First-principles data

1. chalcopyrite copper aluminum disulfide, -1% (110) biaxial strain: hybrid DFT (HSE06) calculated minimum direct band gap 3.106 eV, median energy of optical transitions 7.887 eV; vs expt.: unstrained CuAlS2 (I-42d): band gap 3.49 eV (300 K, optical)
2. Mg3Hg2Se5 (I-4m2), +0.75% biaxial strain in the (001) plane: DFT (r2SCAN) calculated minimum direct band gap 0.981 eV
3. CuAgBiO3 (Pc): DFT (r2SCAN) calculated minimum direct band gap 0.172 eV
4. sulfur dioxide (SO$_{2}$) (#41), pressure: 0.5 GPa: DD-r2SCANH calculated minimum direct band gap 7.678 eV